Computed values

[DFT-r2SCAN] Mn3Sn (space group Pm-3m, no. 221): maximum local magnetic moment = 4.07 Bohr magnetons, magnetization = 0.73 T, absolute spin polarisation at the Fermi level = 21 %, min(E_non-FM) − E_FM = -107.9 meV per magnetic atom; vs experimental value: Mn3Sn (phase not stated): ordered moment 3 μB (for Mn, approximate, non-collinear 120 degree order)
[r2SCAN+U] CrNb2O6 (space group P42/mnm, no. 136): maximum local magnetic moment = 2.48 Bohr magnetons, magnetization = 0.00 T, min(E_non-FM) − E_FM = -2.3 meV per magnetic atom
[r2SCAN+U] K2CoVO4(OH) (space group P21): maximum local magnetic moment = 2.47 Bohr magnetons, magnetization = 0.00 T, min(E_non-FM) − E_FM = -19.4 meV per magnetic atom
[DFT-PBE] BaFe2O4 (space group I422): maximum local magnetic moment = 3.05 Bohr magnetons, magnetization = 0.00 T, min(E_non-FM) − E_FM = -530 meV per magnetic atom; vs experimental value: BaFe2O4 (gamma, stuffed tridymite, orthorhombic Cmc2_1, Cmc21): ordered moment 3.74 μB (for Fe, 300 K, neutron powder diffraction)
[DFT-PBEsol] KCuMnF6 (space group C2/c, no. 15): maximum local magnetic moment = 2.90 Bohr magnetons, magnetization = 0.25 T, absolute spin polarisation at the Fermi level = 100 %, min(E_non-FM) − E_FM = -21 meV per magnetic atom
[r2SCAN+rVV10] NaMnSi2O6 (space group C2/c, no. 15) (remark: the magnetic order is undecided): maximum local magnetic moment = 3.26 Bohr magnetons, magnetization = 0.44 T, min(E_non-FM) − E_FM = 0.1 meV per magnetic atom
[DFT-r2SCAN] K3Ni2F7 (space group I4/mmm, no. 139): maximum local magnetic moment = 1.68 Bohr magnetons, magnetization = 0.00 T, min(E_non-FM) − E_FM = -95 meV per magnetic atom
[DFT-r2SCAN] Li4MnOBr4 (space group P3m1): maximum local magnetic moment = 4.16 Bohr magnetons, magnetization = 0.00 T, min(E_non-FM) − E_FM = -73 meV per magnetic atom
[r2SCAN+rVV10] Li3Mn2Cr3Se8 (space group P-3m1, no. 164): maximum local magnetic moment = 4.31 Bohr magnetons, magnetization = 0.36 T, min(E_non-FM) − E_FM = -46 meV per magnetic atom
[DFT-r2SCAN] PtRh2O4 (space group P42/mmc, no. 131): maximum local magnetic moment = 0.58 Bohr magnetons, magnetization = 0.34 T, absolute spin polarisation at the Fermi level = 81 %, min(E_non-FM) − E_FM = 33 meV per magnetic atom
[DFT-r2SCAN] RbFeBr3 (space group Ibam, no. 72): maximum local magnetic moment = 3.47 Bohr magnetons, magnetization = 0.00 T, min(E_non-FM) − E_FM = -95.2 meV per magnetic atom; vs experimental value: RbFeBr3 (P63cm): ordered moment 2.7 μB (powder, for Fe, 1.7 K, collinear model, one-third of Fe moments zero, neutron diffraction)
[r2SCAN+U+rVV10] WTc3N4Cl8 (space group C2, no. 5) (remark: the magnetic order is undecided): maximum local magnetic moment = 0.39 Bohr magnetons, magnetization = 0.04 T, min(E_non-FM) − E_FM = 0.0 meV per magnetic atom
[DFT-r2SCAN] MgVO3 (space group Cmcm, no. 63): maximum local magnetic moment = 0.71 Bohr magnetons, magnetization = 0.00 T, min(E_non-FM) − E_FM = -1 meV per magnetic atom
[DFT-r2SCAN] SrMn2Sb2 (space group P-3m1, no. 164): maximum local magnetic moment = 4.26 Bohr magnetons, magnetization = 0.00 T, min(E_non-FM) − E_FM = -220 meV per magnetic atom
[DFT-r2SCAN] CeCl2F (space group C2/c, no. 15): maximum local magnetic moment = 0.94 Bohr magnetons
[DFT-PBE] Na2Gd6C3F8 (space group P-3m1, no. 164): maximum local magnetic moment = 6.83 Bohr magnetons, magnetization = 0.00 T, min(E_non-FM) − E_FM = -2 meV per magnetic atom